When BaPdAl2O5 (P212121) is calculated with the learned potential PET-MAD, at its own relaxed structure and not DFT's, the volume in a learned potential, at its own relaxed structure is 15.87 Å³ per atom, the formation energy in a learned potential, at its own relaxed structures is -2.582 eV per atom and the energy above rivals in a learned potential, at its own relaxed structures is 143 meV per atom.
Experimentally, SnF2 (P212121) has a volume of 18.11 Å³/atom (diffraction). Experimentally, SnF2 (monoclinic, C2/c) has a formation enthalpy of -2.24 eV/atom. When stannous fluoride (C2/c) is calculated with the learned potential PET-MAD, at its own relaxed structure and not DFT's, the volume in a learned potential, at its own relaxed structure is 17.64 Å³ per atom, the formation energy in a learned potential, at its own relaxed structures is -2.398 eV per atom and the energy above rivals in a learned potential, at its own relaxed structures is 6 meV per atom.
When Sc₃GaO₆ (P-6m2) is calculated with the learned potential PET-MAD, at its own relaxed structure and not DFT's, the volume in a learned potential, at its own relaxed structure is 11.65 Å³ per atom, the formation energy in a learned potential, at its own relaxed structures is -3.357 eV per atom and the energy above rivals in a learned potential, at its own relaxed structures is 74 meV per atom.
When Sm₄Ni₃C (C2/m) is calculated with the learned potential PET-OMat, at its own relaxed structure and not DFT's, the volume in a learned potential, at its own relaxed structure is 20.53 Å³ per atom, the formation energy in a learned potential, at its own relaxed structures is -0.227 eV per atom and the energy above rivals in a learned potential, at its own relaxed structures is 107 meV per atom.